Computed values

As measured, TaAlO4 (C2/m) has a volume of 11.73 Å³/atom (diffraction).
Task: estimate the DFT (r2SCAN) result for TaAlO4 in C2/m.
Answer: atomic volume 11.8 Å³ per atom

Q: What does r2SCAN+rVV10 give for Be3P2 in R32?
A: The atomic volume is 12.5 Å³ per atom.

In experiments on AgI (F-43m), the volume is 34.31 Å³/atom (diffraction).
Task: estimate the DFT (r2SCAN) result for gamma-AgI.
Answer: atomic volume 35.5 Å³ per atom

Task: estimate the hybrid DFT (HSE06) result for Pb3Ce4Zr3O20 in Pmm2.
Answer: atomic volume 12.6 Å³ per atom

Q: What does r2SCAN+rVV10 give for AlZnCuAgSe4 in I-4?
A: The atomic volume is 22.6 Å³ per atom.

Task: estimate the r2SCAN+rVV10 result for AgGeSbO5 in Pna21.
Answer: atomic volume 13.8 Å³ per atom

Q: What does DFT (r2SCAN) give for YTb5N4 in P-3m1?
A: The atomic volume is 18.5 Å³ per atom.

Q: What does r2SCAN+rVV10 give for InLaS2 in R-3m?
A: The atomic volume is 28.5 Å³ per atom.

In the lab, TeO2 (P41212) shows a volume of 14.70 Å³/atom (diffraction).
Q: What does hybrid DFT (HSE06) give for TeO2 in P3121?
A: The atomic volume is 16.1 Å³ per atom.

In experiments on CsI (Pm-3m), the volume is 47.62 Å³/atom (diffraction).
Task: estimate the DFT (r2SCAN) result for CsI in Fm-3m.
Answer: atomic volume 59.0 Å³ per atom

Q: What does r2SCAN+rVV10 give for MgHgSb4 in F222?
A: The atomic volume is 31.1 Å³ per atom.

Q: What does DFT (r2SCAN) give for HfInN2 in R-3m?
A: The atomic volume is 15.1 Å³ per atom.

Q: What does DFT (r2SCAN) give for Er4BaLi2Te6 in R3m?
A: The atomic volume is 28.8 Å³ per atom.

Task: estimate the r2SCAN+rVV10 result for Re5TaTe8 in P1.
Answer: atomic volume 25.3 Å³ per atom

Task: estimate the DFT (r2SCAN) result for Sn3SbO8 in Immm.
Answer: atomic volume 12.5 Å³ per atom

As measured, Ca2SnO4 (Pbam) has a volume of 13.02 Å³/atom (diffraction).
Task: estimate the DFT (r2SCAN) result for Ca2SnO4 in Pbam.
Answer: atomic volume 13.0 Å³ per atom